Calculated properties

compound  symmetry  case  method  remark  result  experiment
rhombohedral BaRhAg2  No. 160  -  DFT (LDA)  -  volume 24 Å³/atom  -
tetragonal W2RuPt  No. 123  -  DFT-r2SCAN  -  elastic constant C13 220.9 GPa; elastic constant C33 543.9 GPa; elastic constant C44 216.2 GPa; Poisson's ratio (Hill average) 0.271; longitudinal speed of sound in a polycrystal 5.548 km/s; transverse speed of sound in a polycrystal 3.108 km/s  -
monoclinic LuSbO4  No. 12  -  DFT-PBEsol  -  calculated band gap 2.5 eV  -
rhombohedral PdPt2As2  No. 166  constrained to the PdPt2Sb2 lattice  DFT (LDA)  -  density of states within about 0.2 eV of the Fermi level 0.455 states/eV per atom  -
orthorhombic Sc3NiCu2  No. 65  biaxial ε∥ = -1.5%, (001) plane  DFT-r2SCAN  -  volume 16 Å³/atom  -
GaInS2  R-3m  -  MACE-MPA-0 (machine-learned potential)  -  shear modulus (Hill average) 17.90 GPa; Young's modulus (Hill average) 48.20 GPa; elastic constant C11 92.28 GPa; elastic constant C12 45.95 GPa; elastic constant C13 29.98 GPa; elastic constant C33 78.54 GPa  -
trigonal MgHg2Zn3S6  No. 156  -  DFT-r2SCAN  -  mean electron effective mass 0.16 m_e  -
Y3AlN  Pm-3m  +1.6% biaxial strain in the (111) plane  DFT-PBEsol  -  density of states within about 0.2 eV of the Fermi level 0.395 states/eV per atom; Drude plasma energy (mean over directions) 3.150 eV; Drude plasma energy (in the basal plane) 3.150 eV; Drude plasma energy (along c) 3.150 eV; resistivity times mean free path, ρλ (mean over directions) 22.68 10⁻¹⁶ Ω m²; resistivity times mean free path, ρλ (in the basal plane) 22.55 10⁻¹⁶ Ω m²  -
monoclinic RbTaOI2Br2  No. 5  -  rVV10  -  formation energy -1.7 eV/atom  -
Ti2PdN  R3m  -  DFT-PBEsol  -  elastic Debye temperature 458.8 K  -
K2NiF4-type Ba2ZrO4  -  at 6 GPa  SOGGA  -  lowest optical phonon at the zone centre (negative if imaginary) 92.49 cm⁻¹; mean electronic relative permittivity 4.658; long-wavelength refractive index (mean over directions) 2.158; birefringence (extraordinary less ordinary index) 0.047  -
rhombohedral Ga4NAs2P  No. 160  -  MS-B86bl  -  volume 20 Å³/atom  -
tetragonal CsKMnF2Cl4  No. 119  -  rMS-RPBEl  doubtful  hole mass (harmonic mean over directions) 2.535 m_e  -
HfS3  P21/m  +3.6% shear strain between [100] and [010]  rVV10  -  lowest optical phonon at the zone centre (negative if imaginary) 67.62 cm⁻¹  -
hexagonal perovskite barium nickel trioxide  -  uniaxial strain ∥ [0001]: -1%  HISS+SOC  -  volume 13 Å³/atom  unstrained BaNiO3 (P63/mmc): volume = 13.20 Å³/atom (diffraction)
hexagonal TaZrCGe  No. 187  -  optB88-vdW  -  density of states within about 0.2 eV of the Fermi level 0.557 states/eV per atom  -
Heusler TiFe2Sn  Fm-3m  -  DFT-PBEsol  -  density of states within about 0.2 eV of the Fermi level 0.263 states/eV per atom; mean Fermi velocity 1.540 10⁵ m/s  -
orthorhombic Cu3Zn2Al  No. 65  -  vdW-DF-C09  -  formation energy -0.2 eV/atom  -
ZrPtSSe3  P3m1  +1.5% biaxial strain in the (0001) plane  r2SCAN+D3(BJ)  -  volume 23 Å³/atom  -
orthorhombic Tl2H2I3Br  No. 42  biaxial ε∥ = +0.5%, (001) plane  DFT-PBEsol  -  volume 31 Å³/atom  -
Te4Sb3AsSe2  Cm  -  rVV10  -  volume 31 Å³/atom  -
Na2LiTaO4  Cm  -  DFT-r2SCAN  -  volume 11 Å³/atom  -
rhombohedral Zr2InN  No. 160  -  vdW-DF3-opt2  -  calculated band gap 0.0 eV  -
trigonal Cs2PdF6  No. 164  at 5 GPa  DFT-r2SCAN  -  change in volume -12.44 %  -